| compound | space group | functional | remark | result | experimental value |
|---|---|---|---|---|---|
| cubic cesium silver antimony chloride | - | PBEsol | - | volume 29.5 Å³ per atom | volume 30.32 Å³/atom (213 K, diffraction) |
| rhombohedral SbGaSeTe2 | R3m | r2SCAN+D4 | doubtful: it includes the strain energy of another functional's geometry | enthalpy of formation -0.22 eV atom⁻¹ | - |
| orthorhombic SbOBr (antimony oxybromide) | Pnma | PBEsol+D3(BJ) | - | calculated E_g 2.12 eV | - |
| fct iron platinum | - | PBEsol | - | magnetic moment 1.60 μ_B/atom | net moment 1.7 μB/atom |